## ZrB₁₂ (space group Fm3̄m, #225)
HSE06+D3 results
elastic stiffness constant C33: 477 GPa
elastic stiffness constant C44: 284 GPa
elastic stiffness constant C66: 284 GPa
expt.: C44 = 265 GPa (low-temperature measurement)

## BaMn₂P₂ (space group I4/mmm, #139)
HSE06 results
spin moment per Mn atom: 4.10 μB
expt.: ordered moment = 4.2 μB (ThCr2Si2-type tetragonal, powder, for Mn, neutron diffraction)

## Ti₄Ni₂O (space group Fd3̄m, #227)
r2SCAN+D4 results
spin moment per Ti atom: 0.41 μB
spin moment per Ni atom: 0.37 μB

## Li₂CdGeS₄ (space group Pmn2₁, #31)
BEEF-vdW results
mean atomic volume: 21.9 Å3/atom
expt.: volume = 21.10 Å³/atom (296 K, diffraction)

## rock salt RbF (space group Fm3̄m, #225)
LDA results
top Γ-point phonon frequency ν_max with the long-range dipole-dipole (LO-TO) correction: 286 cm-1
zone-center LO phonon frequency: 286 cm-1
expt.: zone-centre LO phonon = 286 cm⁻¹ (NaCl structure, 80 K, inelastic neutron scattering)

## rock salt NaI
optB88-vdW results
E_form: -1.36 eV per atom
expt.: formation enthalpy = -287.9 kJ/mol, or -1.492 eV/atom (rock salt (B1), 298 K)

## ZrS₃ (space group P2₁/m, #11)
OFR2 results
mean atomic volume: 20.9 Å3/atom

## NaCrSi2O6 (space group C2/c)
PBE0 results
total magnetic moment per atom: 0.30 μB/atom